Calculated properties

* CrNiP (Pnma): DFT (r2SCAN) net moment 1.00 μB/atom; vs expt.: net moment 0.272 μB/atom (with 9.7% by weight of a second CrNiP phase, at 4.2 K, from an Arrott plot of magnetisation, on a polycrystal)
* UCo5 (R-3m): DFT (r2SCAN) net moment 0.82 μB/atom
* CaScMn4Si4 (P4/mmm): DFT (r2SCAN) net moment 0.00 μB/atom
* CoRh (P4/mmm): DFT (r2SCAN) net moment 1.51 μB/atom
* LaYMn4Si4 (P4/mmm): DFT (r2SCAN) net moment 0.00 μB/atom
* ε-TiO: DFT (PBEsol) net moment 0.00 μB/atom
* Sr3MoN4 (Pbca): hybrid DFT (HSE06) net moment 0.00 μB/atom
* KFe4Si3O12 (P1): r2SCAN+U net moment 0.05 μB/atom
* Sr2Pd3 (Cmce): DFT (r2SCAN) net moment 0.00 μB/atom
* LiZnP (F-43m): LAK net moment 0.00 μB/atom
* MgBeSi2P4 (I-4): DFT (r2SCAN) net moment 0.00 μB/atom
* Pt6Si5 (P2_1/m): DFT (r2SCAN) net moment 0.00 μB/atom